First-principles data

At the MACE-MPA-0 (machine-learned potential) level, Cs2Te3 (space group No. 36) (remark: doubtful: it relaxed to a cell whose proportions differ from the given one's by over 8%) shows a volume of 49.5 Å³ per atom.

According to rigid-ion Morse (force field), BaO9Sr2Zr3 (space group No. 164) has a volume of 14.5 Å³ per atom.

According to r²SCAN, Sc3In2N5 (space group C2/m) has a volume of 12.0 Å³ per atom.

In experiments on CuAsS (Pnma), the volume is 19.35 Å³/atom (298 K, diffraction). At the LDA level, lautite (CuAsS) (space group Pnma) shows a volume of 18.4 Å³ per atom.

At the PBEsol level, NiPt2RuSi4 (space group No. 6) shows a volume of 13.8 Å³ per atom.

According to PBE, AgCo3 (space group No. 221) has a volume of 12.6 Å³ per atom.

According to PBE, ordered Si0.5Ge0.125Sn0.375 (space group No. 6) has a volume of 26.3 Å³ per atom.

According to GFN1-xTB (tight binding), ordered In0.75Ga0.25N (space group No. 8) has a volume of 16.1 Å³ per atom.

At the PBE level, AsGa3Sb2 (space group No. 156) shows a volume of 27.9 Å³ per atom.

Experimentally, LiP5 (Pna21) has a volume of 18.74 Å³/atom (diffraction). At the MACE-MPA-0 (machine-learned potential) level, LiP5 (space group No. 33) shows a volume of 19.0 Å³ per atom.

Measurements on Ca2O8Pt3 (R-3m) find a volume of 13.13 Å³/atom (diffraction). At the LDA level, Ca2O8Pt3 (space group No. 166) shows a volume of 12.8 Å³ per atom.

At the r2SCAN+D3(BJ) level, ordered Sr0.375Ca0.625 (space group No. 139) shows a volume of 46.9 Å³ per atom.